We ran r²SCAN on Hf$_2$ZrGa$_3$Al$_6$ in Fmmm, No. 69 and found that its average volume per atom is 17.2 Å3/atom.
When double perovskite Ba2ScTaO6 in Fm-3m is calculated with HSE, the calculated electronic band gap is 4.65 eV. Experiment gives Ba2ScTaO6 (Fm-3m) a band gap of 4.66 eV (powder, diffuse reflectance).
When Ti$_2$ZrS$_4$Se$_2$ in P3m1, No. 156 (+0.5% biaxial strain in the (0001) plane) is calculated with r²SCAN+D3(BJ), the average volume per atom is 21.4 Å3/atom.
We ran PET-OMat-S+D3(BJ) (machine-learned potential) on BaAg$_2$SiSeS$_3$ in Cm, No. 8 and found that its ΔH$_f$ is -0.94 eV per atom.
When Ag2CdGeS4 in I-4 (+0.75% biaxial strain in the (001) plane) is calculated with DD-RSH-CAM, the calculated minimum vertical band gap is 2.464 eV. Measurements on unstrained Ag2CdGeS4 (orthorhombic, Pna2_1, Pna21) find a band gap of 2.32 eV.
We ran HSE on FeNi$_5$ in P$\bar{6}$2m, No. 189 and found that its calculated electronic band gap is 0.00 eV.
When GePtO4 in I41md is calculated with r²SCAN, the calculated minimum vertical band gap is 1.412 eV.
When GdB$_6$ (gadolinium hexaboride) in Pm$\bar{3}$m, No. 221 is calculated with PET-OMat-S (machine-learned potential) (remark: without LO-TO splitting), the ω$_{max}$(Γ) is 1316 cm⁻¹. In the lab, it shows a highest zone-centre phonon of 1279 cm⁻¹ (A1g mode, Raman).
When NbVAl in Imma, No. 74 is calculated with PBEsol+DMFT, the maximum dynamically screened moment of a d shell in the paramagnetic state is 0.276 Bohr magnetons, the maximum equal-time d-shell moment is 1.913 Bohr magnetons and the ratio of the quasiparticle effective mass to the band mass is 1.228.
We ran r²SCAN on Ca$_{10}$CuAg in I4/mmm, No. 139 (-2.4% biaxial strain in the (110) plane) and found that its cell parameter a is 5.297 Å, its length of lattice vector c is 29.89 Å, its ρ$_{calc}$ is 2.267 g/cc, its nearest-neighbor distance averaged over all atoms is 3.411 Å, its minimum distance from Ag to its nearest neighbors is 3.148 Å and its largest Ag–ligand distance in the first coordination shell is 3.148 Å.
When Mg3Hf2TiIr3Ga3 in Imm2 is calculated with vdW-DF2, the calculated electronic band gap is 0.72 eV.
When BeZn$_3$Se$_2$Te$_2$ in Pmm2, No. 25 is calculated with r²SCAN-L, the average volume per atom is 24.2 Å3/atom.